Calculated properties

Crystal & Space group & Case & Functional & Remark & Volume [Å³/atom] & experimental value \\
\hline
W2Mo2CrN5 & P3m1 & -0.75% uniaxial strain along [0001] & PET-OMat-S (machine-learned potential) & - & 9.9 & - \\
Mo$_2$CoNi$_2$Si$_4$ & P3m1, #156 & - & PBEsol & - & 13.7 & - \\
TiO2 & P6222 & started as P6222 & GFN1-xTB (tight binding) & - & 17.0 & TiO2 (P42/mnm): volume = 10.38 Å³/atom (diffraction) \\
Cs2InBiI6 (cesium indium bismuth iodide) & R3, #146 & - & SevenNet-0 (machine-learned potential) & doubtful: it relaxed to a cell whose proportions differ from the given one's by over 8% & 51.6 & - \\